Computed values

AlTaO4 (space group C2/c), +1.5% biaxial strain in the (001) plane / SevenNet-0 (machine-learned potential) / volume: 10 Å3/atom [experiment: unstrained AlTaO4 (C2/m): volume = 11.73 Å³/atom (diffraction)]
Be2BVO6 (space group R3) / DFT-PBEsol (remark: doubtful) / electron band mass: 3.43 m_e
Al2Ge2O5 (space group P-3m1), fixed Sc2Ge2O5 cell / DFT (LDA) / harmonic mean of the directional hole effective masses: 1.065 m_e
diamond-cubic elemental tin, P = 6 GPa / MACE-MPA-0 (machine-learned potential) / volume: 32 Å3/atom [experiment: Sn (Fd-3m) at ambient pressure: volume = 34.19 Å³/atom (diffraction)]
Sr2HfTiO6 (space group P4/mmm) / mBJ / electron band mass: 0.95 m_e
Cs2O6IBr (space group Cm) / LAK (remark: doubtful: it includes the strain energy of another functional's geometry) / formation energy per atom: -1.0 eV atom⁻¹
cubic perovskite calcium titanium trioxide / optB86b-vdW / formation energy per atom: -3.4 eV atom⁻¹ [experiment: CaTiO3 (Pnma): formation enthalpy = -1660.6 kJ/mol (298 K)]
InAlC (space group F-43m) / MACE-MPA-0 (machine-learned potential) / frequency of the lowest Γ-point optical mode (negative values denote imaginary frequencies): -284.9 cm⁻¹
CaMnInF7 (space group C2/c) / PBE+U / volume: 15 Å3/atom
TiSSe (space group P3m1), fixed SnSSe cell / PBE+D3(BJ) / G_Hill: 13.06 GPa / VRH-averaged elastic modulus E: 27.15 GPa / elastic stiffness coefficient c11: 58.31 GPa / elastic stiffness coefficient c12: 9.73 GPa / elastic stiffness coefficient c13: -3.36 GPa
ordered In0.4Al0.6As (space group R3m), (0001) biaxial strain, ε = +3% / LAK / electron band mass: 0.08 m_e
CdCrO2 (space group P21/m) / DFT-PBEsol / volumetric mass density: 5.789 g/cm3 / mean nearest-neighbour (NN) spacing: 1.987 angstrom / average Cr-site bond length (4 nearest neighbors): 1.942 angstrom
potassium bromoplatinite (K2PtBr4) (space group P4/mmm), +2.4% equibiaxial strain in (001), other strain components zero / DFT-PBE / electron band mass: 0.82 m_e
ordered In0.5Ga0.5S (space group R3m) / SevenNet-0+D3(BJ) (machine-learned potential) / volume: 24 Å3/atom
YSc3AlInN6 (space group Pmm2), +1.6% axial strain in the [100] direction / DFT (LDA) (remark: doubtful) / harmonic mean of the directional hole effective masses: 0.461 m_e
Co4Al3Si (space group R3), (0001) biaxial strain, ε = -0.8% / DFT-PBEsol / net magnetic moment μ: 0.0 μB/atom